Calculated properties

We ran r2SCAN on CuNi2Pd4Co (P4mm, no. 99) (under biaxial strain of +1% in the (001) plane) and found that its density of states within about 0.2 eV of the Fermi energy is 0.964 states/eV per atom, its DOS spin polarization near EF is -68.44 %, its highest spin moment of any atom is 2.220 Bohr magnetons, its strain energy is 1.054 meV per atom and its mean in-plane stress (negative in compression) is 1.281 GPa.
When CaLaIrZn (Amm2) (-1.5% uniaxial strain along [001]) is calculated with rev-vdW-DF2, the density of states within about 0.2 eV of the Fermi energy is 0.676 states/eV per atom and the ⟨vF⟩ is 3.623 10⁵ m/s.
We ran r2SCAN on Ni4Co2Fe6Mn3 (P-1, no. 2) (remark: doubtful) and found that its enthalpy of formation is 0.07 eV atom⁻¹.
When CuIr3N (Pm-3m, no. 221) is calculated with LDA, the enthalpy of formation is 0.55 eV atom⁻¹.
When K3RbZnP2 (R3m) is calculated with PET-MAD-S 1.6 (machine-learned potential), the elastic stiffness coefficient c44 is 4.32 GPa, the Poisson's ratio (Voigt–Reuss–Hill average) is 0.314, the longitudinal wave velocity of the polycrystalline aggregate is 3.590 km/s, the transverse wave speed cT in a polycrystalline solid is 1.869 km/s and the θD^el is 190.0 K.
In the lab, SiO2 (P42/mnm) shows an optical gap of 8.75 eV (single crystal, 290 K, optical absorption threshold). We ran PBEsol on beta-quartz SiO2 and found that its calculated Eg (direct) is 5.718 eV.
We ran PET-OMat-S (machine-learned potential) on Bi2SnCd (P4/mmm, no. 123) and found that its enthalpy of formation is 0.10 eV atom⁻¹.
We ran optB88-vdW on Li4H16As3PC4O12 (P1, no. 1) and found that its calculated Eg (direct) is 4.991 eV.
We ran r2SCAN on TiSeO5 (C2/c, no. 15) (cell parameters taken from MnSeO5) and found that its calculated Eg (direct) is 2.629 eV.
When YSc2Ga2N5 (I4/mmm) is calculated with HSE06, the calculated Eg (direct) is 1.266 eV.
When ordered CdSe0.25Te0.75 (P3m1, no. 156) (cell parameters taken from Cd4STe3) is calculated with LDA, the calculated bandgap is 0.21 eV.
When TiRh7 (Fm-3m) is calculated with SevenNet-l3i5 (machine-learned potential), the atomic volume is 14.3 Å³/atom.
We ran SCAN+rVV10 on TiNb2Si2 (P4/mbm) (-2.25% biaxial strain in the (001) plane) and found that its density of states within about 0.2 eV of the Fermi energy is 0.258 states/eV per atom.
When Sn3Ag2CuY3 (P-62m, no. 189) is calculated with vdW-DF3-opt1 (remark: doubtful: it includes the strain energy of another functional's geometry), the enthalpy of formation is -0.56 eV atom⁻¹.
Experimentally, Na2O (C1 (antifluorite), Fm-3m) has a formation enthalpy of -418 kJ/mol (298 K). We ran PBEsol on Na2O (Pnma, no. 62) and found that its enthalpy of formation is -1.18 eV atom⁻¹.
When InGa3P2Sb2 (Cc) is calculated with WC (remark: doubtful: it includes the strain energy of another functional's geometry), the enthalpy of formation is -0.14 eV atom⁻¹.
We ran PBEsol on Ti5Co4Al (P4/mmm) (-3% biaxial strain in the (110) plane, other dimensions held) (remark: doubtful) and found that its net magnetic moment μ is 0.19 μB per atom.
We ran LDA on AlB4NP4 (R3m, no. 160) (P = 20 GPa) and found that its atomic volume is 10.1 Å³/atom.
When Nb7Ni (R-3m) (-1% uniaxial strain along [11-20]) is calculated with PBEsol, the density of states within about 0.4 eV of the Fermi energy is 0.977 states/eV per atom, the strain energy is 0.667 meV per atom and the uniaxial stress (+ tensile, − compressive) is -1.432 GPa.
We ran PET-OMat-S (machine-learned potential) on Pd2WTiSi2 (P21/m, no. 11) and found that its arithmetic mean of the Voigt and Reuss shear moduli is 62.01 GPa, its Young's modulus (Voigt–Reuss–Hill average) is 167.7 GPa, its Poisson's ratio (Voigt–Reuss–Hill average) is 0.352, its longitudinal wave velocity of the polycrystalline aggregate is 5.361 km/s, its transverse wave speed cT in a polycrystalline solid is 2.562 km/s and its θD^el is 350.4 K.
We ran PBEsol on KNiSbBr2Cl4 (C2) and found that its calculated bandgap is 0.92 eV.
When In2AsP (P4/mmm) is calculated with PET-OMAD-S (machine-learned potential), the ΔE relative to the P4/nmm configuration is 6.567 meV per atom.
Measurements on Mg2SiO4 (forsterite, Pnma) find a band gap of 7.8 eV. When Mg2SiO4 (P-3m1, no. 164) is calculated with PBEsol+D3, the calculated Eg (direct) is 4.720 eV.
We ran PBEsol on Pt5Mg2P2 (P4/mmm, no. 123) and found that its atomic volume is 15.2 Å³/atom.